Simulation summary

According to DFT (PBE), ordered Mg$_{0.3}$Cd$_{0.5}$Zn$_{0.2}$S$_{0.6}$Se$_{0.4}$ (P1, No. 1) has an electron effective mass m* of 0.15 mₑ.

According to r2SCAN+rVV10, the point defect $\mathrm{Mo_{Te}}$[0] in ordered W$_{0.5}$Mo$_{0.5}$STe (P-6m2, No. 187) (-1.6% biaxial strain in the (0001) plane of the ordered structure, 24-atom supercell, referenced to the pure elements) (remark: doubtful) has an E$_{f}$ of 3.45 eV.

According to DFT (PBEsol), the (100) surface of t-HfO$_{2}$ (9.0 Å thick film) has an ionisation energy of 5.11 eV.

According to PET-MAD-S 1.6 (machine-learned potential), the (11-20) surface of MoN (P6$_{3}$/mmc, No. 194) (5.7 Å thick film) has a surface energy per unit area of 2.34 J/m^2.

According to PW91, CsCl-type ZnAg (remark: doubtful) has a near-Fermi-level density of states (DOS, window half-width ≈ 0.4 eV) of 0.243 states/eV per atom.

According to PET-OMat-S+D3(BJ) (machine-learned potential), a freestanding sheet of ordered BiSbSe$_{1.5}$S$_{0.5}$Te (Pm, No. 6) (2L) has a cleavage energy E$_{cl}$ of 0.37 J/m^2.

According to DFT (r2SCAN), tetragonal TiPbO$_{3}$ has a static ε$_{r}$ of 40.0. When it is measured, the static permittivity is 200 (ceramic, approximate).

According to RPBE, a freestanding sheet of TaS$_{2}$ has a work function of 5.83 eV.

According to DFT (PBE), K$_{2}$Te (Fm-3m, No. 225) has a cell volume per atom of 46.0 Å3/atom. Experimentally, it has a volume of 45.15 Å³/atom (diffraction).

According to DFT (PBEsol), SnCdPbTe$_{3}$ (P3m1, No. 156) has an enthalpy of formation of -0.29 eV per atom.

At the rev-vdW-DF2 level, BN (P-6m2, No. 187) shows a cell volume per atom of 8.9 Å3/atom. In the lab, BN (F-43m) shows a volume of 5.91 Å³/atom (diffraction).

At the MACE-MPA-0 (machine-learned potential) level, FeCrAs (P4/nmm, No. 129) shows a single-crystal elastic constant C44 of 65.05 GPa.

According to PBEsol+D3, the (110) surface of zinc-blende AlP (F-43m, No. 216) (13.5 Å thick film) has an ionisation energy of 5.58 eV.

According to DFT (PBE), the (110) surface of TiO$_{2}$ (anatase) (6.7 Å thick film) has a computed smallest direct gap of 2.188 eV. Experiment gives bulk TiO2 (anatase, I41/amd) a smallest direct gap of 3.5 eV.

According to PBE+rVV10L, a freestanding sheet of HfSTe (P3m1, No. 156) (4L) has a near-Fermi-level density of states (DOS, window half-width ≈ 0.2 eV) of 0.227 states/eV per atom.

At the DFT-LDA level, TiSiN$_{2}$S (Cm, No. 8) (remark: doubtful: it includes the strain energy of another functional's geometry) shows an enthalpy of formation of -1.33 eV per atom.

According to LDA (VWN), a sheet of YCl3 (C2/m) (2 layers) (remark: doubtful) has an electron effective mass m* of 1.36 mₑ.

According to DFT (PBEsol), Mg2SnSiN4 (I-4) has a θ$_{D}$ from elastic constants of 610.3 K.

At the DFT (PBEsol) level, the (10-10) surface of NiFe$_{2}$ (P-3m1, No. 164) (14.0 Å thick film) shows a work function of 4.36 eV.

At the DFT (r2SCAN) level, the (010) surface of YScInN3 (Imm2) (7.1 Å film) shows a computed smallest direct gap of 1.816 eV.

According to PET-MAD-S 1.6 (machine-learned potential), PbSi$_{2}$N$_{4}$ (Pm, No. 6) has an enthalpy of formation of -0.28 eV per atom.

According to DFT (PBEsol), VCuSSe (Pmm2, No. 25) has a near-Fermi-level density of states (DOS, window half-width ≈ 0.4 eV) of 0.455 states/eV per atom, an electron spin polarization in an energy window around E$_{F}$ of 91.67 %, a G$_{VRH}$ of 15.45 GPa, an isotropic Young's modulus in the Voigt–Reuss–Hill (VRH) scheme of 43.67 GPa, a largest local magnetic moment (spin contribution) of 1.817 μB and a Hill-averaged Poisson ratio of 0.414.

According to DFT (PBE), the (100) surface of AlNaGe (P4/nmm, No. 129) (8.3 Å thick film) (remark: doubtful: it includes the strain energy of another functional's geometry) has a surface energy per unit area of 0.55 J/m^2.

At the DFT (PBEsol) level, Pt$_{4}$Os (R-3m, No. 166) shows an a-axis length of 2.755 Å, a lattice parameter c of 33.73 Å, a ρ$_{calc}$ of 21.80 g/cc, a mean nearest-neighbour distance of 2.713 Å and a shortest interatomic contact of 2.685 Å.

At the SevenNet-l3i5 (machine-learned potential) level, the point defect $\mathrm{Pb_{Sn}}$ in SnSr$_{2}$S$_{4}$ (Ama2, No. 40) (substituted fraction x = 1/4) shows a substitution energy of 1.26 eV.

According to DFT (PBEsol), ordered Na$_{0.5}$Li$_{0.5}$H (P4/mmm, No. 123) has an orientationally averaged electronic relative permittivity ε$_{r}$,∞ of 3.642, a long-wavelength refractive index n$_{∞}$ averaged over polarisation directions of 1.908 and a birefringence (n$_{e}$ − n$_{o}$) of -0.014.

According to DFT (PBE), B$_{6}$N$_{3}$SbP$_{2}$ (P31m, No. 157) (remark: doubtful: the cell and its end members may not have kept one structure) has an excess enthalpy over a mechanical mixture of P3m1 B$_{2}$NP and P3m1 B$_{2}$NSb of 45.68 meV atom⁻¹.

According to PET-MAD-S 1.6 (machine-learned potential), A15 Zr3Au (Pm-3n) has a cell volume per atom of 21.0 Å3/atom. When Zr3Au (Pm-3n) is measured, the volume is 20.64 Å³/atom (diffraction).

At the DFT (PBE) level, the (100) surface of Al$_{6}$P$_{3}$As$_{2}$Sb (C2, No. 5) (6.0 Å thick film) (remark: doubtful: it includes the strain energy of another functional's geometry) shows a surface energy per unit area of 0.80 J/m^2.

According to DFT-LDA, the point defect $\mathrm{Mo_{W}}$ (site 2 of 2) in ordered Ta$_{0.5}$Nb$_{0.5}$WS$_{4}$ (P1, No. 1) (substituted fraction x = 1/4) (remark: doubtful) has a near-Fermi-level density of states (DOS, window half-width ≈ 0.4 eV) of 0.425 states/eV per atom.

According to DFT (r2SCAN), Mg3CdO4 (Pm-3m) (remark: doubtful: it includes the strain energy of another functional's geometry) has an excess enthalpy over a mechanical mixture of Fm-3m MgO and Fm-3m CdO of 152.1 meV atom⁻¹.

At the DFT (PBE) level, the (001) surface of monoclinic CuF$_{2}$ (4.7 Å thick film) shows a surface energy per unit area of 0.59 J/m^2.